marcasite-type OsP2 (space group Pnnm); WC; calculated band gap: 0.7 eV [experiment: band gap = 1.13 eV (powder, 298 K, diffuse reflectance)]
monoclinic ZrSi$_{2}$N$_{4}$ (space group Cc); PBE; calculated band gap: 1.8 eV
rhombohedral Al$_{3}$YO$_{6}$ (space group R3), +1.6% [0001] uniaxial strain; HSE06@PBE; calculated band gap: 7.0 eV
hexagonal NbHfN$_{2}$ (space group P-6m2); PBE; DOS within ~0.2 eV of E$_{F}$: 0.348 states/eV per atom; average electron speed at the Fermi level: 4.539 10⁵ m/s
rhombohedral Ga$_{3}$CaSr$_{2}$Ge$_{3}$H$_{3}$ (space group R3); PET-OMat-S+D3(BJ) (machine-learned potential); E$_{f}$: -0.5 eV per atom
bcc Fe; PBE; Debye temperature derived from elastic moduli: 475.9 K [experiment: Debye temperature = 467 K (α, bulk)]
rhombohedral ordered In$_{0.5}$Ga$_{0.5}$As$_{0.5}$Sb$_{0.5}$ (space group R3m), under biaxial strain of -3% in the (0001) plane; PBE+D3(BJ); cell volume per atom: 28 Å^3/atom
rhombohedral Ag$_{3}$AsSe$_{3}$ (space group R3c), under biaxial strain of +2.25% in the (0001) plane; PBEsol; calculated E$_{g}$^dir: 0.659 eV